Computed values

r2SCAN meta-GGA run on NbCuSn (space group #194) finished: lowest optical phonon frequency at Γ (imaginary shown as negative) = 72.16 cm-1
HSE06 hybrid DFT run on MgSc3Co2 (space group #123) finished: G_Hill = 52.87 GPa, polycrystalline Young's modulus (Hill) = 125.8 GPa, second-order elastic constant C11 = 149.4 GPa, second-order elastic constant C12 = 30.10 GPa, second-order elastic constant C13 = 40.50 GPa, second-order elastic constant C33 = 96.54 GPa
DFT (PBEsol) run on HfPb2GeO8 (space group Immm) finished: lowest optical phonon frequency at Γ (imaginary shown as negative) = 50.57 cm-1, κl,avg (300 K) = 7.008 W/(m K), Tr(κL)/3 at 300 K with zero isotopic mass variance = 7.029 W/(m K)
r²SCAN+rVV10 run on SnGeSSe (space group #160) (remark: doubtful) finished: harmonic average of the effective mass of holes over crystal directions = 0.314 m₀
DFT (PBEsol) run on La2CuGe (space group #225) finished: V/N = 24.3 Å³/atom
PBEsol+DMFT run on quaternary Heusler MnCoNiSn (space group #216) finished: largest persistent d-electron local moment in the paramagnet = 3.613 μ_B, largest equal-time local magnetic moment of any d shell = 3.748 μ_B
HISS+SOC run on Ir3Zn (space group #139) finished: average DOS within approximately ±0.2 eV of the Fermi level = 0.420 states/eV per atom, average electron speed at the Fermi level = 5.221 10⁵ m/s
r²SCAN+SOC run on TaSi2 (space group #63) finished: V/N = 14.9 Å³/atom; vs experiment: TaSi2 (P6422): volume = 14.47 Å³/atom (diffraction)
HSE12 run on Fe3Zn (space group #187) finished: calculated energy gap = 0.00 eV
DFT (PBEsol) run on HfNiRhIn (space group #216) finished: lowest optical phonon frequency at Γ (imaginary shown as negative) = 124.7 cm-1
CHGNet 0.3.0+D3(BJ) (machine-learned potential) run on Mg3Mn3Se4Te2 (space group #156), +2% biaxial strain in the (0001) plane (remark: not the ground state) finished: strain-induced change in total energy = 2.084 meV atom⁻¹, average in-plane stress (tensile positive) = 0.565 GPa
r2SCAN meta-GGA run on CuF3 (space group R-3c) (remark: without LO-TO splitting) finished: maximum zone-center phonon frequency (no LO-TO splitting) = 576 cm-1
MACE-MPA-0 (machine-learned potential) run on Na2SrSiO4 (space group #121) finished: enthalpy of formation = -2.57 eV/atom
DFT (PBEsol) run on LaRuSi (space group #129) (remark: without LO-TO splitting) finished: maximum zone-center phonon frequency (no LO-TO splitting) = 359 cm-1
r2SCAN meta-GGA run on LaCaSi4 (space group #119), on the lattice of SrCaSi4 finished: bulk resistivity at room temperature = 34.3 uOhm cm
DFT (PBEsol) run on ordered Cs0.75Rb0.25O (space group #5) finished: enthalpy of formation = -1.08 eV/atom
PET-OMat-S (machine-learned potential) run on K2ThCl4IBr (space group #8) finished: V/N = 38.8 Å³/atom
HSE06 hybrid DFT run on NaMg2GaO4 (space group #121) finished: density = 3.443 g/cm^3, mean nearest-neighbor separation = 1.937 Å, length of lattice vector a = 4.836 Å, lattice parameter c = 8.467 Å, average Na-site bond length (4 nearest neighbors) = 2.250 Å
r2SCAN meta-GGA run on Ti2AlAg (space group #123) finished: V/N = 16.4 Å³/atom
HSE06 hybrid DFT run on AgCd2GaTe4 (space group #121), +0.5% biaxial strain in the (001) plane finished: calculated minimum direct band gap = 1.320 eV, strain-induced change in total energy = 0.229 meV atom⁻¹, average in-plane stress (tensile positive) = 0.221 GPa
HISS run on Cu3SbS4 (space group #215) (remark: doubtful) finished: calculated energy gap = 0.73 eV; vs experiment: Cu3SbS4 (famatinite, I-42m): band gap = 0.74 eV (298 K)
rev-vdW-DF2 run on BaIr2Sb2 (space group #139) finished: average DOS within approximately ±0.2 eV of the Fermi level = 0.549 states/eV per atom
r2SCAN meta-GGA run on Ba3SnS4 (space group #25) finished: longest Sn bond length in the first coordination shell = 2.995 Å
DD-r²SCANH run on MgZn3Se3Te (space group #156), +0.5% biaxial strain in the (11-20) plane finished: calculated minimum direct band gap = 1.908 eV
DFT (PBEsol) run on MgTi2C (space group #166) finished: (ρλ)_c = 29.29 10⁻¹⁶ Ω m²
PET-OMat-S (machine-learned potential) run on Nb4Ta3TiSi4 (space group C2/m) finished: enthalpy of formation = -0.50 eV/atom
MACE-MPA-0 (machine-learned potential) run on SrCaZrPbO6 (space group #146), +0.8% uniaxial strain along [1-100] finished: V/N = 14.7 Å³/atom
r2SCAN meta-GGA run on Pb2MgSe2Te (space group #71) (remark: without LO-TO splitting) finished: maximum zone-center phonon frequency (no LO-TO splitting) = 175 cm-1
DFT (PBEsol) run on Ti2AlC (space group #160) finished: lowest optical phonon frequency at Γ (imaginary shown as negative) = 167.7 cm-1
r2SCAN meta-GGA run on Tl2SnTe (space group I-42d), on the lattice of In2SnTe finished: mean nearest-neighbor separation = 2.835 Å, average Tl-site bond length (4 nearest neighbors) = 2.877 Å
r2SCAN meta-GGA run on Rb2NbSeCl5 (space group #107), at 6 GPa finished: V/N = 23.9 Å³/atom
DFT (PBEsol) run on Zr4Ag (space group #139) finished: calculated energy gap = 0.00 eV